First-principles data

According to r²SCAN, ordered Zr0.5Ti0.5B2 [P6/mmm] has an energy of formation of -1.07 eV/atom. At the r²SCAN level, V8O [I4/mmm] shows an energy of formation of -0.54 eV/atom. At the r²SCAN level, Sr2Sc2O5 [C2/m] shows an energy of formation of -3.41 eV/atom. According to r²SCAN, CaNi4As3 [Pnma] has an energy of formation of -0.54 eV/atom. According to r²SCAN+rVV10, K3Cu3P2 [R-3m] has an energy of formation of -0.40 eV/atom. According to r²SCAN+U, NiThO3 [Pnma] has an energy of formation of -2.97 eV/atom. According to r²SCAN, KNiTiS3 [P21/m] has an energy of formation of -1.31 eV/atom. According to r²SCAN, L12 TiPt3 [Pm-3m] has an energy of formation of -0.92 eV/atom. At the r²SCAN level, gallium(III) phosphide shows an energy of formation of -0.53 eV/atom. Measurements on it find a formation enthalpy of -103.2 kJ/mol (298 K, tin solution calorimetry). At the vdW-DF-cx level, Ti5Te4 [I4/m] shows an energy of formation of -0.72 eV/atom. At the HSE level, LiMn(CO3)2 [P-1] shows an energy of formation of -1.69 eV/atom. According to r²SCAN, LaRhSb [Pnma] has an energy of formation of -1.10 eV/atom. According to r²SCAN, Rb2Sr(CO3)2 [R-3m] has an energy of formation of -2.14 eV/atom. At the r²SCAN+rVV10 level, Ruddlesden–Popper Sr3Ti2O7 [I4/mmm] shows an energy of formation of -3.47 eV/atom. At the r²SCAN level, Sr2IrNbO6 [C2/m] shows an energy of formation of -2.62 eV/atom. At the r²SCAN level, BiAsO4 [I41/a] shows an energy of formation of -1.43 eV/atom. Experiment gives BiAsO4 (phase not stated) a formation enthalpy of -795.21 kJ/mol (298.15 K). According to r²SCAN+U, iron metagermanate clinopyroxene has an energy of formation of -1.77 eV/atom. At the r²SCAN level, MnIr2 [Cmcm] shows an energy of formation of -0.23 eV/atom. At the r²SCAN level, Fe11Si5 [Pm-3m] shows an energy of formation of -0.17 eV/atom. At the r²SCAN level, Al(SeH)Se [Pca21] shows an energy of formation of -0.62 eV/atom. According to r²SCAN, AgRh2S4 [Fd-3m] has an energy of formation of -0.49 eV/atom. According to r²SCAN, Mn3Co2 [R-3m] has an energy of formation of -0.13 eV/atom. According to r²SCAN, La3Ni13B2 [P6/mmm] has an energy of formation of -0.33 eV/atom. At the r²SCAN level, SrNi2P4 [Fddd] shows an energy of formation of -0.73 eV/atom. According to r²SCAN+rVV10, Ba2NdRuO6 [C2/m] has an energy of formation of -2.73 eV/atom. At the r²SCAN level, Hf3Zr2Ni2 [Cmmm] shows an energy of formation of -0.20 eV/atom. At the r²SCAN level, CaZrGeO5 [P-1] shows an energy of formation of -2.98 eV/atom. At the r²SCAN level, Ca4Mg3H14 [P-62m] shows an energy of formation of -0.50 eV/atom. According to r²SCAN+U, TaWO5 [C2/c] has an energy of formation of -2.63 eV/atom. According to r²SCAN, LaMn2GeN [Cmcm] has an energy of formation of -0.89 eV/atom. At the r²SCAN level, Nb4AlC2 [Cmcm] shows an energy of formation of -0.55 eV/atom. At the r²SCAN level, MnFe3Si4 [R3] shows an energy of formation of -0.28 eV/atom.